Simulation summary

PbSiCSe (space group #160), at p = 2 GPa by DFT (LDA) => calculated band gap 0.63 eV
Te (tellurium) (space group #221), C2/m starting geometry by rVV10 => calculated band gap 0.00 eV [experimental value: Te (P3121): band gap 0.32 eV (298 K)]
Pt$_{2}$Cu$_{3}$ (space group #194) by r²SCAN+SOC (remark: doubtful: it includes the strain energy of another functional's geometry) => formation enthalpy 0.31 eV atom⁻¹
Y2ScAlO6 (space group P-6m2) by GW (G0W0 from PBEsol) => calculated smallest direct gap 5.540 eV
GeHfO$_{3}$ (space group #38) by HSE06@PBE => calculated band gap 3.58 eV
CoPtNi$_{2}$Si$_{4}$ (space group #6) by PW91 => density of states within about 0.2 eV of the Fermi energy 0.281 states/eV per atom
tetragonal rutile vanadium(IV) oxide by DFT-PBE => crystal density 4.563 g/cc, average nearest-neighbor distance 1.931 Å, lattice parameter a 4.601 Å, c-axis lattice parameter 2.852 Å, min. NN distance for V 1.931 Å [experimental value: density 4.65 g/cm³ (tetragonal, theoretical density), a = 4.54 Å (rutile, X-ray diffraction)]
YGaAl$_{2}$N$_{4}$ (space group #111), uniaxial ε_[001] = +1%, ε$_{⊥}$ = 0 by HSE06@PBE => calculated band gap 2.99 eV
Cd2SO4 (space group P2/c) by revPBE => m$_{e}$* 0.36 m₀
CuBiAsCl (space group R3m), at 2 GPa by MACE-MPA-0+D3(BJ) (machine-learned potential) => V/N 24.7 A^3/atom
CoPdNiSi$_{6}$ (space group #44), under uniaxial strain of -0.8% in the [010] direction by MACE-MPA-0 (machine-learned potential) => V/N 14.1 A^3/atom
ordered AlSe$_{0.5}$S$_{0.5}$ (space group #187), at p = 1 GPa by PBE+D3(BJ) => V/N 22.2 A^3/atom
AgLaTa2O7 (space group P4/mmm) by HSE06@PBE => calculated band gap 3.33 eV
ordered Hf$_{0.25}$Ti$_{0.75}$N (space group #12) by WC => density of states within about 0.4 eV of the Fermi energy 0.393 states/eV per atom
SiC (carborundum) (space group #166), uniaxial ε_[11-20] = +1.6%, ε$_{⊥}$ = 0 by HSE06@PBE => calculated smallest direct gap 2.730 eV [experimental value: unstrained SiC (3C, F-43m): smallest direct gap 6.0 eV (298 K)]
NiAs-type manganese(II) selenide, +1% (0001) biaxial strain by DFT-PBE => strain perpendicular to the (0001) plane -0.700 %
HfZr3O8 (space group Pmm2), -2.4% uniaxial strain along [010] by RPBE => orientationally averaged effective hole mass (harmonic average) 1.186 m₀
CoPtNi (space group Imm2), -1% biaxial strain in the (001) plane by DFT-PBE => maximum distance from Pt to its first-shell neighbors 2.626 Å, strain perpendicular to the (001) plane 0.867 %
NiPt (space group #166) by vdW-DF-C09 => density of states within about 0.2 eV of the Fermi energy 1.569 states/eV per atom, mean magnitude of the group velocity on the Fermi surface 3.184 10⁵ m/s, spin polarization around the Fermi energy -62.22 %, highest spin moment of any atom 0.720 μB [experimental value: Ni0.5Pt0.5 (alloy, Fm-3m): ordered moment 0.28 μB (for Ni, magnetic diffuse neutron scattering)]
CoNiSi$_{4}$ (space group #166), +1% (0001) biaxial strain by DFT-PBEsol => density of states within about 0.2 eV of the Fermi energy 0.187 states/eV per atom, strain energy 2.652 meV atom⁻¹
ordered LiBa$_{0.5}$Sr$_{0.5}$Br$_{3}$ (space group #123) by PET-MAD-S 1.6 (machine-learned potential) (remark: without LO-TO splitting) => highest phonon wavenumber at q = 0 (without LO–TO splitting) 341 cm^-1
tsumoite (bismuth monotelluride), (0001) in-plane biaxial strain of -3%, no out-of-plane cell relaxation by PBE+D3(BJ) => average nearest-neighbor distance 3.058 Å, distance from tellurium to the closest atom in its first coordination shell 3.033 Å, maximum distance from Te to its first-shell neighbors 3.383 Å
Sc$_{2}$CoSiN$_{4}$ (space group #187) by DFT-PBE (remark: doubtful) => density of states within about 0.2 eV of the Fermi energy 0.720 states/eV per atom, spin polarization around the Fermi energy -15.91 %
InB$_{3}$Sb$_{4}$ (space group #25) by DFT-PBE => V/N 21.9 A^3/atom
anatase titania, -2% (110) biaxial strain by RPBE => min. optical phonon freq. at Γ (imag. as negative) 75.70 cm^-1
zinc-blende indium(III) phosphide (space group #216), uniaxial ε_[110] = +1.5%, ε$_{⊥}$ = 0 by DFT (r2SCAN) => orientationally averaged effective hole mass (harmonic average) 0.157 m₀, strain energy 2.139 meV atom⁻¹, uniaxial stress (+ tensile, − compressive) 1.787 GPa [experimental value: unstrained InP (F-43m): hole mass 0.4 m_e (averaged)]
MgGd$_{4}$Pt (space group #216) by PBE+U => V/N 28.9 A^3/atom
ordered Ge$_{0.5}$Si$_{2.5}$N$_{4}$ (space group #6) by HSE06@PBE => calculated smallest direct gap 5.682 eV
Al$_{3}$P$_{2}$As (space group #20) by HSE06@PBE => calculated band gap 2.18 eV
PdAuSn$_{2}$ (space group #164), under uniaxial strain of +2% in the [0001] direction by DFT (LDA) => density of states within about 0.2 eV of the Fermi energy 0.332 states/eV per atom, mean magnitude of the group velocity on the Fermi surface 9.857 10⁵ m/s
MgGeN$_{2}$ (magnesium germanium nitride) (space group #166), under uniaxial strain of +1.6% in the [0001] direction by DFT-PBE => min. optical phonon freq. at Γ (imag. as negative) 194.6 cm^-1, average high-frequency dielectric constant 6.453, static refractive index n(0) averaged over directions 2.540, optical birefringence (extraordinary minus ordinary) -0.200
ordered ZnS$_{0.5}$Te$_{0.5}$ (space group #160), under uniaxial strain of +0.75% in the [0001] direction by DFT-PBE => strain averaged over the two transverse directions -0.178 %